r2SCAN predicts that trigonal RuB8O6 in P-3 has a maximum on-site magnetic moment of 1.47 Bohr magnetons, a saturation magnetization of 0.00 T, an absolute spin polarisation at the Fermi level of 0.0 % and a min(E_non-FM) − EFM of -28 meV per magnetic atom.
a learned potential, quasi-harmonic to first order, on a structure that the potential relaxed and DFT didn't gives orthorhombic Ni4BeB4 in Immm an αL (directional avg., 300 K, ML potential) of 9.3 ppm/K, an average coefficient of linear thermal expansion between 300 and 1000 K from a machine-learned interatomic potential of 11.1 ppm/K, an average Grüneisen parameter at 300 K from a machine-learning potential of 1.62, a (∂P/∂T)_V at 300 K from a machine-learned interatomic potential of 6.15 MPa/K, a MLIP-predicted coefficient of thermal expansion αa at 300 K of 9.9 ppm/K and a b-axis CTE at 300 K (ML potential) of 14.6 ppm/K.
r2SCAN predicts that cubic ReBe4Si in F-43m has a calculated density of 7.47 g/cc, a cohesive energy of 4.75 eV per atom and a density of states at the Fermi energy of 0.36 per eV per atom.
PBE predicts that Y2RuRhB4 in P21/m has a transport spin polarization (negative if minority spins dominate) of 0.0 %.
r2SCAN+rVV10, from the optical spectrum predicts that orthorhombic KNa2Bi3 in Pmmm has a ħω_p (Drude) of 5.93 eV.
r2SCAN+rVV10 gives tetragonal KSbF6 in P4_2/mcm a total magnetic moment per atom of 0.00 μB/atom.
r2SCAN gives hexagonal YbAg5 in P6/mmm a cell volume per atom of 20.5 Å^3/atom.
PBEsol predicts that trigonal BaCaMgN2 in P3m1 has a formation energy from the elements of -0.64 eV per atom.
PBEsol, Reuss's bound at 300 K gives monoclinic LaTbC4 in C2/m a PBEsol Reuss bulk modulus KR at 300 K of 103 GPa.
r2SCAN+rVV10 predicts that SrSn2Se4 in Ama2 has a cell volume per atom of 29.3 Å^3/atom. Measurements on SrSn2Se4 (Fdd2) find a volume of 28.99 Å³/atom (293 K, diffraction).
r2SCAN gives orthorhombic HgTe2O5 in Pbcn a total magnetic moment per atom of 0.00 μB/atom.
r2SCAN with independent particles and HSE06's gap, where absorption reaches 1 per μm gives orthorhombic KCdF3 in Pnma (remark: 1.46 eV above the gap) an absorption onset (α = 1 μm⁻¹) of 6.88 eV.
HSE06 gives monoclinic LiSn(NH2)3 in P2_1/c a calculated band gap Eg of 3.72 eV.
Boltzmann equation in r2SCAN, with As's mass set to 31 gives orthorhombic Na2Be2AsP in Pmmn (temperature: 300, mass of: As, mass: 31.0) an orientation-averaged phonon thermal conductivity at 300 K from the Boltzmann transport equation using r²SCAN and a modified mass for one element of 12.64 W/(m·K), a largest principal value of the r2SCAN BTE lattice thermal conductivity tensor at 300 K with the mass of one element artificially altered of 17.18 W/(m·K), a smallest principal component of the lattice thermal conductivity tensor at 300 K from the Boltzmann transport equation with r²SCAN and a modified mass for one element of 4.58 W/(m·K), a ratio of maximum to minimum directional lattice thermal conductivity at 300 K from the Boltzmann transport equation with r2SCAN and an altered atomic mass for one element of 3.75, an isotopically pure average lattice thermal conductivity at 300 K (r2SCAN, BTE, one element's mass changed) of 12.64 W/(m·K) and a mean relative phonon linewidth at 300 K (BTE, r2SCAN, one element's mass changed) of 1.0 %.
r2SCAN+rVV10 predicts that trigonal LaCuSiH in P3m1 has a cell volume per atom of 16.3 Å^3/atom.
a switching path gives monoclinic TlNbOBr4 in C2 an intrinsic ferroelectric switching field Esw of 3.4 MV/cm.
optB86b-vdW predicts that monoclinic Tl2TeO3 in C2 has a calculated smallest valence-to-conduction band separation at the same k-point of 2.65 eV.
r2SCAN+rVV10, from the optical spectrum predicts that orthorhombic CaCuIn2 in Cmcm has a ħω_p (Drude) of 4.57 eV.
r2SCAN+rVV10 predicts that tetragonal Rb4BaAs2Se in I4/mcm has a cell volume per atom of 35.4 Å^3/atom.
HSE06 predicts that HfZr2I2Br4 in Cm has a calculated band gap Eg of 0.99 eV.
PBE predicts that rhombohedral Zr3Al2C4 in R-3m (wavelength: 633, thickness: 10) has a lowest of the three principal plasma energies of 1.94 eV, a reflectivity at 633 nm of 40 %, a plasmonic FOM (−Re ε/Im ε) at 633 nm of 0.07, a CIE L* of 62, an a* (redness/greenness) of 11 and a CIELAB yellow-blue coordinate b* of -2.
a calculation of masses (PBEsol's bands fitted to HSE06's, with spin-orbit coupling) gives yellow TlI an electron complexity factor (HSE06) of 2.2, an electron density-of-states effective mass (HSE06) of 0.66 mₑ, a HSE06 electron effective mass along the lightest direction of 0.27 mₑ, a me* (HSE06, heaviest direction) of 0.66 mₑ, a min[E_CB2(k) − E_CB1(k)] for k near the CBM (HSE06) of 0.57 eV and an assured HSE06 conduction-band complexity factor of 2.2.
r2SCAN gives monoclinic Na2TiO3 in C2/m a formation energy from the elements of -2.65 eV per atom. In experiments on Na2TiO3 (cubic, Fm-3m), the formation enthalpy is -1552.7 kJ/mol (298 K).
r2SCAN gives hexagonal Hf3Zr3ReSb2 in P-62m (remark: the magnetic order is undecided) a total magnetic moment per atom of 0.03 μB/atom.
HSE06 predicts that BaCa2F6 in Immm has a cell volume per atom of 15.7 Å^3/atom.
r2SCAN gives hexagonal ThRhSn in P-62m a total magnetic moment per atom of 0.00 μB/atom.
r2SCAN+rVV10 predicts that AcTeSe in P4/nmm has an intermediate-to-maximum principal plasma frequency ratio of 1.
rev-vdW-DF2 gives Lu2NCl2 in P-3m1 a cell volume per atom of 19.0 Å^3/atom.
r2SCAN gives tetragonal SiO2 in I-42d a formation energy from the elements of -3.02 eV per atom. Measurements on SiO2 (P3121) find a formation enthalpy of -910.9 kJ/mol, or -3.147 eV/atom (298 K, Kubaschewski thermochemical tables).
r2SCAN predicts that orthorhombic Pr2ScRhO6 in Pmc2_1 (remark: without LO-TO splitting) has a highest phonon wavenumber at q = 0 (without LO–TO splitting) of 687 cm⁻¹.
r2SCAN+rVV10 predicts that orthorhombic NaMgPO4 in Pca2_1 has a formation energy from the elements of -2.66 eV per atom.
r2SCAN+rVV10 predicts that monoclinic PbPt(CN)4 in P2/c has a minimum optical phonon frequency at q = 0 of 25 cm⁻¹ and a highest phonon frequency at Γ with the non-analytical term correction of 2226 cm⁻¹.